{"compound": "Pd(S₀.₇₅Se₀.₂₅)₂", "space_group": "Pbca, #61", "system": "statistically disordered mixed crystal", "method": "r2SCAN+rVV10", "volume per atom [Å³ per atom]": 20}
{"compound": "Y1.5Ca0.5Ru2O7", "space_group": "Fd-3m", "system": "random alloy", "method": "r²SCAN", "volume per atom [Å³ per atom]": 12}
{"compound": "Y₀.₉In₀.₁TaO₄", "space_group": "P2/c, #13", "system": "statistically disordered mixed crystal", "method": "r²SCAN", "volume per atom [Å³ per atom]": 12}
{"compound": "Y0.5Sr0.5Si", "space_group": "Cmcm", "system": "random alloy", "method": "r²SCAN", "volume per atom [Å³ per atom]": 24}
{"compound": "BaMo0.25Sn0.75O3", "space_group": "Pm-3m", "system": "random alloy", "method": "r2SCAN+U", "volume per atom [Å³ per atom]": 14}
{"compound": "Pt₀.₈₅₇Po₀.₁₄₃S₂", "space_group": "P3̄m1, #164", "system": "statistically disordered mixed crystal", "method": "r2SCAN+rVV10", "volume per atom [Å³ per atom]": 20}
{"compound": "(Fe₀.₇₅Rh₀.₂₅)₂O₃", "space_group": "R3̄c, #167", "system": "statistically disordered mixed crystal", "method": "r2SCAN+U", "volume per atom [Å³ per atom]": 10}
{"compound": "(Fe₀.₂₅Rh₀.₇₅)₂O₃", "space_group": "R3̄c, #167", "system": "statistically disordered mixed crystal", "method": "r2SCAN+U", "volume per atom [Å³ per atom]": 10}
{"compound": "ordered BeSn₀.₅Ge₀.₅P₂", "space_group": "I4̄, #82", "method": "r²SCAN", "volume per atom [Å³ per atom]": 19}
{"compound": "CaMn(CO3)2", "space_group": "R-3", "method": "r2SCAN+U", "volume per atom [Å³ per atom]": 11}
{"compound": "ZnGe0.5Si0.5P2", "space_group": "I-42d", "system": "random alloy", "method": "r²SCAN", "volume per atom [Å³ per atom]": 19}
{"compound": "Pb₂NbO₂(SeO₃)₂Cl", "space_group": "P2₁, #4", "method": "r²SCAN", "volume per atom [Å³ per atom]": 17, "measured": "volume 16.40 Å³/atom (293 K, diffraction)"}
{"compound": "Ca₃GeI₈", "space_group": "R3̄m, #166", "method": "r2SCAN+rVV10", "volume per atom [Å³ per atom]": 39}
{"compound": "MgSeS (S content 37.8%)", "space_group": "F4̄3m, #216", "system": "statistically disordered mixed crystal", "method": "r2SCAN+rVV10", "volume per atom [Å³ per atom]": 25}
{"compound": "CuP10", "space_group": "P-1", "method": "r2SCAN+rVV10", "volume per atom [Å³ per atom]": 20}
{"compound": "La₂O₂(O₂)", "space_group": "C2/m, #12", "method": "r²SCAN", "volume per atom [Å³ per atom]": 16}
{"compound": "Cr₀.₇₅V₀.₂₅B", "space_group": "Cmcm, #63", "system": "statistically disordered mixed crystal", "method": "r²SCAN", "volume per atom [Å³ per atom]": 8}
{"compound": "CeHCl₂", "space_group": "P6₃/mmc, #194", "method": "r2SCAN+rVV10", "volume per atom [Å³ per atom]": 22}
{"compound": "Ti0.75Hf0.25CuSn", "space_group": "P63mc", "system": "random alloy", "method": "r²SCAN", "volume per atom [Å³ per atom]": 17}
{"compound": "BiFe₀.₃₇₅Al₀.₆₂₅O₃", "space_group": "R3c, #161", "system": "statistically disordered mixed crystal", "method": "r2SCAN+U", "volume per atom [Å³ per atom]": 12}
{"compound": "RhSn", "space_group": "P2₁3, #198", "method": "r²SCAN", "volume per atom [Å³ per atom]": 17, "measured": "volume 16.90 Å³/atom (diffraction)"}
{"compound": "Y0.25Ca0.75PtGe2", "space_group": "Immm", "system": "random alloy", "method": "r²SCAN", "volume per atom [Å³ per atom]": 20}
{"compound": "AgCuHgSiSe₄", "space_group": "I4̄, #82", "method": "r²SCAN", "volume per atom [Å³ per atom]": 24}
{"compound": "Sr₃Ta₄O₁₂", "space_group": "Im3̄, #204", "method": "r²SCAN", "volume per atom [Å³ per atom]": 13}
{"compound": "(Nb₀.₉₃₇₅Mo₀.₀₆₂₅)₂O₅", "space_group": "C2/c, #15", "system": "statistically disordered mixed crystal", "method": "r²SCAN", "volume per atom [Å³ per atom]": 12}
{"compound": "(Bi₀.₉₃₇₅As₀.₀₆₂₅)₂S₃", "space_group": "Pnma, #62", "system": "statistically disordered mixed crystal", "method": "r2SCAN+rVV10", "volume per atom [Å³ per atom]": 25}
{"compound": "Sc₀.₅V₀.₅Ni₂Sn", "space_group": "Fm3̄m, #225", "system": "statistically disordered mixed crystal", "method": "r²SCAN", "volume per atom [Å³ per atom]": 14}
{"compound": "ZnO₀.₉₇₉Te₀.₀₂₁", "space_group": "P6₃mc, #186", "system": "statistically disordered mixed crystal", "method": "r²SCAN", "volume per atom [Å³ per atom]": 12}
{"compound": "MoSe1.767Te0.233", "space_group": "P63/mmc", "system": "random alloy", "method": "r2SCAN+rVV10", "volume per atom [Å³ per atom]": 21}
{"compound": "BaNiO2", "space_group": "Cmcm", "method": "r2SCAN+U", "volume per atom [Å³ per atom]": 16, "measured": "volume 15.58 Å³/atom (diffraction)"}
{"compound": "Ge₀.₈₈₁Si₀.₁₁₉O₂", "space_group": "P4₂/mnm, #136", "system": "statistically disordered mixed crystal", "method": "r²SCAN", "volume per atom [Å³ per atom]": 9}
{"compound": "Ba7B4S13", "space_group": "C2/c", "method": "r2SCAN+rVV10", "volume per atom [Å³ per atom]": 26, "measured": "volume 25.84 Å³/atom (diffraction)"}